DFT results

r2SCAN+rVV10 run on C7H8AuBrN2 (No. 2) finished: N 2p orbital occupancy per atom = 3.0, occupied N 2p band centre relative to the VBM = -5.89 eV, H 1s orbital occupancy per atom = 0.6, occupied H 1s band centre relative to the VBM = -6.24 eV, Au 5d orbital occupancy per atom = 9.5, occupied Au 5d band centre relative to the VBM = -2.14 eV
r²SCAN run on Sc-Pt-Sn compound Sc5Pt4Sn (No. 123), Sn-119 Mossbauer data finished: δIS (Sn, rel. to CaSnO3 or SnO2) = 2.03 mm/s, electric quadrupole splitting at the tin nucleus = 1.41 mm/s, tin electric field gradient (Vzz) = -17.0 ×10²¹ V/m², ηQ(Sn) = 0.00
r²SCAN run on Ni-Rh-Ir compound NiRh3Ir3 (No. 176) finished: distance between nearest iridium atoms = 2.64 Å, dNN(Rh–Ir) = 2.65 Å, dNN(Ni–Ir) = 2.66 Å
r²SCAN run on Sr3Zn2In4 (C2/m) finished: average Bader charge of Sr = 1.35 e, average Bader charge of Zn = -0.47 e, average Bader charge of In = -0.78 e
HSE run on Cs2Rb5O2Cl3 (No. 139) finished: calculated direct band gap = 1.99 eV, calculated band gap with SOC = 1.99 eV
r2SCAN+rVV10 run on wurtzite GaSb (P63mc) finished: magnitude of CQ(Sb) = 22.0 MHz, highest nuclear quadrupole resonance frequency of antimony = 6.60 MHz
r2SCAN+rVV10 run on C11H12O3 (No. 5) finished: energy above hull (E_hull) = 213 meV atom⁻¹, cohesive energy (E_coh) = 4.90 eV atom⁻¹, calculated density = 1.47 g/cc
r2SCAN+rVV10 run on C4H9N9O5 (No. 2) finished: C24 = 0.7 GPa, C25 = 0.9 GPa, C26 = 2.1 GPa, C34 = 10.5 GPa, C35 = 5.9 GPa, C36 = 8.8 GPa
r²SCAN run on V3S4 (trivanadium tetrasulfide) (No. 176) finished: C11 = 106 GPa, C12 = 28.3 GPa, C13 = 32.2 GPa, C33 = 123 GPa, C44 = 60.8 GPa
r²SCAN run on TaV2Ir (P42/mmc) finished: magnitude of CQ(V) = 2.50 MHz, highest nuclear quadrupole resonance frequency of vanadium = 0.511 MHz
r2SCAN+rVV10 run on cesium scandium indium iodide (Cs2ScInI6) (No. 225) finished: energy above hull (E_hull) = 46 meV atom⁻¹, cohesive energy (E_coh) = 3.10 eV atom⁻¹, calculated density = 4.34 g/cc, spin-orbit-corrected formation energy per atom = -1.369 eV atom⁻¹
r2SCAN+U run on CrTa3(PO4)6 (R3) finished: electron DOS mass mde = 5.6 m_e, 300 K effective density of conduction-band states NC = 3.3e+20 cm⁻³, energy of the next same-spin conduction band above the lowest conduction band = 0.00 eV, separation between the spin-up and spin-down conduction band minima = 0.03 eV, hole density-of-states effective mass = 22 m_e, valence-band effective DOS at room temperature = 2.7e+21 cm⁻³
r2SCAN+rVV10 run on sodium calcium bromide (Na6CaBr8) (No. 225) finished: average electron effective mass = 0.34 m_e
r²SCAN run on Mg4ZrAu5 (P4/mmm) finished: imaginary part of the dielectric constant due to interband transitions at 3 eV = 7.5, imaginary part of the dielectric constant due to interband transitions at 5 eV = 4.4
r2SCAN+U run on Li2Cu5Si4O14 (No. 2) finished: volume per atom = 10.8 Å^3/atom; vs experiment: volume = 10.82 Å³/atom (diffraction)
r²SCAN run on Nb-Ag-Au compound NbAgAu (No. 129) finished: Bader volume averaged over Nb sites = 16.4 Å³, Bader volume averaged over Ag sites = 16.7 Å³, Bader volume averaged over Au sites = 19.4 Å³
r²SCAN run on In3Ta3O6(BO3)2 (No. 189) finished: bulk modulus = 173 GPa
r²SCAN run on La-Au-Zn-In compound La2Au3Zn4In (No. 115) finished: imaginary part of the dielectric constant due to interband transitions at 3 eV = 9.0, imaginary part of the dielectric constant due to interband transitions at 5 eV = 7.9
r2SCAN+U+rVV10 run on thallium mercury manganese chloride (TlHgMnCl5) (No. 15) finished: thallium electric field gradient (Vzz) = 8.43 ×10²¹ V/m², ηQ(Tl) = 0.53, manganese electric field gradient (Vzz) = 1.52 ×10²¹ V/m², ηQ(Mn) = 0.95, magnitude of CQ(Mn) = 12.2 MHz, highest nuclear quadrupole resonance frequency of manganese = 3.24 MHz
r²SCAN run on YbIn2O(BO3)2 (No. 5) finished: dNN(B–O) = 1.37 Å, dNN(In–O) = 1.99 Å, dNN(Yb–O) = 2.33 Å
r2SCAN+U+rVV10 run on KTlMn2Cl6 (C2/c) finished: potassium electric field gradient (Vzz) = 1.12 ×10²¹ V/m², ηQ(K) = 0.95, magnitude of CQ(K) = 1.64 MHz, highest nuclear quadrupole resonance frequency of potassium = 0.933 MHz, thallium electric field gradient (Vzz) = 5.90 ×10²¹ V/m², ηQ(Tl) = 0.01
r²SCAN run on LiAlGeS4 (No. 82) finished: magnitude of CQ(Al) = 1.90 MHz, highest nuclear quadrupole resonance frequency of aluminum = 0.571 MHz, germanium electric field gradient (Vzz) = 0.139 ×10²¹ V/m², ηQ(Ge) = 0.00, magnitude of CQ(Ge) = 0.661 MHz, highest nuclear quadrupole resonance frequency of germanium = 0.110 MHz
r²SCAN run on KAsSeO6 (No. 149) finished: energy above hull (E_hull) = 29 meV atom⁻¹, cohesive energy (E_coh) = 3.77 eV atom⁻¹, calculated density = 3.93 g/cc
r2SCAN+U+rVV10 run on RbCr2Cl6 (P-31m) finished: electron DOS mass mde = 12 m_e, 300 K effective density of conduction-band states NC = 9.8e+20 cm⁻³, energy of the next same-spin conduction band above the lowest conduction band = 0.48 eV, separation between the spin-up and spin-down conduction band minima = 2.15 eV, hole effective mass mh* = 19 m_e, hole density-of-states effective mass = 11 m_e
r²SCAN run on silver gallium sulfide (Ag3GaS3) (No. 14) finished: ΔEf = -0.38 eV atom⁻¹
r2SCAN+U run on NiP2O7 (No. 2) finished: ΔE to next VB (same spin) = 0.06 eV, E_VBM − E_VBM(opposite spin) = 0.18 eV
r²SCAN run on hafnium zirconium nitride (Hf3ZrN2) (No. 164) finished: real dielectric function ε1(633 nm) = 5.8, ε2 at 633 nm = 15
r²SCAN run on Sc-Pt-Cu-In compound Sc3Pt2CuIn3 (No. 189) (remark: metallic, and in good metals electrons carry most of the heat) finished: B/G ratio = 2.06, longitudinal elastic wave velocity (vl) = 4.53 km/s, transverse elastic wave velocity vt = 2.46 km/s, vm = 2.75 km/s, θ_Debye = 307 K, minimum lattice thermal conductivity κ_min = 0.74 W m⁻¹ K⁻¹
r²SCAN run on barium calcium vanadium oxide (Ba2CaV2O8) (No. 166) finished: energy above hull (E_hull) = 54 meV atom⁻¹, cohesive energy (E_coh) = 6.02 eV atom⁻¹, calculated density = 4.62 g/cc
r²SCAN run on indium rhodium oxide (In2Rh2O7) (No. 227) finished: volume scaling exponent of the magnetic moment = 0.06, bulk modulus = 215 GPa
r²SCAN run on Zn-Ga-Al compound Zn2Ga4Al (No. 166) finished: plasma energy ħω_p = 10.10 eV, rms Fermi velocity ⟨v_F²⟩^(1/2) = 13.6 ×10⁵ m/s, interconnect figure of merit ρλ = 6.98 ×10⁻¹⁶ Ω m², lowest free-carrier plasma energy = 10.08 eV, largest principal value of ωp = 10.16 eV, product of resistivity and electron mean free path along the most favourable axis = 6.89 ×10⁻¹⁶ Ω m²
r2SCAN+rVV10 run on Tl4HgI6 (tetrathallium mercury hexaiodide) (No. 128) finished: in-plane (ab) electron effective mass = 0.85 m_e, conduction-band effective mass along c = 0.16 m_e